DFT results

| compound | space group | case | functional | remark | result | expt. |
|---|---|---|---|---|---|---|
| cubic InAu$_{4}$Sr | F$\bar{4}$3m | - | r²SCAN | - | E$_{form}$ -0.45 eV atom⁻¹ | - |
| cubic WSe$_{3}$ (tungsten triselenide) | Im$\bar{3}$ | biaxially strained by -3% in the (001) plane | GGA-PBEsol | - | strain-induced change in total energy 28.91 meV/atom; mean in-plane stress σ$_{∥}$ (positive = tensile) -7.694 GPa | - |
| rhombohedral LaNa$_{2}$O$_{6}$I | R$\bar{3}$ | biaxially strained by -2% in the (11$\bar{2}$0) plane | LDA | - | calculated band gap E$_{g}$ 2.47 eV | - |
| MgLa2TiO6 | C2/m | +2.4% uniaxial strain along [001] | r²SCAN | - | cell volume per atom 12.3 Å^3/atom | unstrained MgLa2TiO6 (P21/c): volume = 12.10 Å³/atom (diffraction) |
| orthorhombic Ga$_{2}$AgCaSi | Imm2 | - | PET-OMat-S (machine-learned potential) | - | compression modulus 60 GPa | - |
| orthorhombic SnWO$_{4}$ | - | biaxially strained by +2.25% in the (100) plane | r²SCAN | without LO-TO splitting | highest Γ-point phonon frequency 970 cm⁻¹ | unstrained SnWO4 (Pnna): highest zone-centre phonon = 778 cm⁻¹ (powder, micro-Raman spectroscopy) |
| ZrCoPtZn | F-43m | - | MS-B86bl | - | net magnetization 0.26 μB/atom | - |
| KGaS2 | C2/c | - | r²SCAN | - | mean electronic dielectric constant ε$_{∞}$ 3.619; orientationally averaged refractive index in the long-wavelength limit 1.903 | - |
| spinel silicon nitride | - | +5.4% shear, axes [001] and [110] | MACE-MPA-0 (machine-learned potential) | - | strain-induced change in total energy 26.54 meV/atom; σ$_{shear}$ 18.19 GPa | - |
| hexagonal ZnCaSi | P6$_{3}$/mmc | - | MACE-MPA-0 (machine-learned potential) | - | lowest optical-branch frequency at the BZ center (negative for an imaginary mode) 78.70 cm⁻¹ | - |
| Zr2C | P-3m1 | - | optB88-vdW | doubtful | average Fermi velocity 2.833 10⁵ m/s | - |
| rhombohedral FeLuO$_{3}$ | R$\bar{3}$c | - | GGA-PBEsol | doubtful | cell volume per atom 10.1 Å^3/atom | FeLuO3 (Pnma): volume = 10.94 Å³/atom (diffraction) |
| rhombohedral HfMnO$_{3}$ | R$\bar{3}$ | fixed MnPtO$_{3}$ cell | vdW-DF-cx | - | net magnetization 0.00 μB/atom | - |
| orthorhombic BiAu | Cmcm | - | HSE | - | calculated band gap E$_{g}$ 0.00 eV | - |
| alpha-titanium | P6$_{3}$/mmc | +1% uniaxial deformation along [11$\bar{2}$0] | TM | - | cell volume per atom 17.2 Å^3/atom | unstrained Ti (P63/mmc): volume = 17.66 Å³/atom (diffraction) |
| cubic FeLaSr$_{2}$O$_{6}$ | Fm$\bar{3}$m | - | GGA-PBEsol | not the ground state | net magnetization 0.30 μB/atom | - |